| Compound | Symmetry | Case | Theory | Result | experiment |
|---|---|---|---|---|---|
| Ba2BiTaO6 | C2/m | +3% biaxial strain in the (010) plane | CAM-B3LYP | theoretical band gap 6.35 eV | Ba2BiTaO6 (R-3): band gap 3.2 eV (film, 40 nm, optical absorption) |
| tetragonal Rh<sub>4</sub>Zn<sub>3</sub>As | I4/mmm | - | r²SCAN | DOS near E<sub>F</sub> (about ±0.2 eV) 0.245 states/eV per atom | - |
| trigonal Ti<sub>2</sub>FeF<sub>9</sub> | P-3m1 | - | CHGNet 0.3.0 (machine-learned potential) | C<sub>44</sub> 35.40 GPa; Poisson's ratio from the Hill-averaged bulk and shear moduli 0.374; longitudinal sound velocity v<sub>l</sub> (polycrystalline) 6.166 km s⁻¹; transverse acoustic velocity v<sub>T</sub> in polycrystalline form 2.769 km s⁻¹; Debye temperature (elastic) 371.6 K | - |
| CdTa2Mo | P4/mmm | - | vdW-DF-C09 | average volume per atom 17.6 Å³/atom | - |